Computed values

CsMoO3F in P4bm, #100; DFT-HSE06; calculated band gap 2.87 eV
B2SeS2 in C2, #5; r²SCAN+rVV10; calculated band gap 0.59 eV
RbNaCoMnSe3 in C2/c, #15; DFT-r2SCAN; calculated band gap 0.98 eV
AuRuO2 in P-1, #2; DFT-r2SCAN; calculated band gap 0.00 eV
Al3O4 in P21/c, #14; DFT-r2SCAN; calculated band gap 3.07 eV
BaZrO3 (barium zirconium oxide) in I4/mcm, #140; DFT-HSE06; calculated band gap 4.70 eV [expt.: BaZrO3 (perovskite, Pm-3m): band gap = 5.0 eV (powder, optical spectroscopy)]
TaNb2C3 in C2/m, #12; DFT-r2SCAN; calculated band gap 0.00 eV
Er8Mn7O24 in P-1; r²SCAN+U (remark: 4f levels left out); calculated band gap 0.25 eV
Mn7As3 in I4/mmm, #139; r²SCAN+rVV10; calculated band gap 0.00 eV
Be4HgZnP4 in P-4m2; DFT-HSE06; calculated band gap 0.44 eV
NiB3 in I4/mmm, #139; DFT-r2SCAN; calculated band gap 0.00 eV
Co2NbTe6 in P63/mmc, #194; r²SCAN+rVV10; calculated band gap 0.00 eV
Rh7IrAl8 in R3m, #160; DFT-r2SCAN; calculated band gap 0.00 eV
Na3MoO5 in I4/mmm, #139; GW (G₀W₀@r²SCAN); calculated band gap 5.34 eV
Ca2FeO4 in Cmce, #64; DFT-r2SCAN; calculated band gap 0.00 eV
YMoSbO7 in P-3, #147; r²SCAN+rVV10; calculated band gap 2.24 eV
Co13Pd4B2 in Cmmm, #65; DFT-r2SCAN; calculated band gap 0.00 eV
Mn3FeRe3F21 in Cc, #9; r²SCAN+U; calculated band gap 1.49 eV
CsLiMgBr4 in P63; DFT-r2SCAN; calculated band gap 5.15 eV
CrWF7 in C2221, #20; r²SCAN+U+rVV10; calculated band gap 1.67 eV
CoWN2 in Cmcm, #63; DFT-HSE06; calculated band gap 0.60 eV
Mn2GeSe5 in P-1; HSE06+D3; calculated band gap 0.43 eV
Pd2Au2MoTe5 in P312; r²SCAN+rVV10; calculated band gap 0.00 eV
InSe (indium(II) selenide) in C2/m, #12; DD-r²SCANH with spin-orbit coupling; calculated band gap 2.38 eV [expt.: InSe (layered bulk crystal, polytype not specified, R3m): band gap = 1.35 eV (optical transmission)]
MoS4 (molybdenum tetrasulfide) in P1, #1; DD-r²SCANH with spin-orbit coupling; calculated band gap 2.27 eV [expt.: MoS4 (amorphous): optical gap = 1.55 eV (film, S/Mo ratio approximately 4, pulsed laser deposited, Tauc plot)]
SrHfAs2 in R-3m, #166; DFT-HSE06; calculated band gap 0.00 eV
MgSc2GaZrN5 in P3m1, #156; DFT-HSE06; calculated band gap 1.83 eV
CoIr2S4 in Fd-3m, #227; DFT-HSE06; calculated band gap 1.50 eV
Al2O3 (aluminum(III) oxide) in Cmc21, #36; DFT-HSE06; calculated band gap 6.06 eV [expt.: Al2O3 (phase not stated): band gap = 9.0 eV (approximate)]
AlRuO4 in I41md, #109; DFT-HSE06; calculated band gap 1.46 eV
Na4Ni3AuF12 in P21/c, #14; DFT-r2SCAN; calculated band gap 0.61 eV
K2ScIO6 in Fm-3m, #225; DFT-r2SCAN; calculated band gap 2.55 eV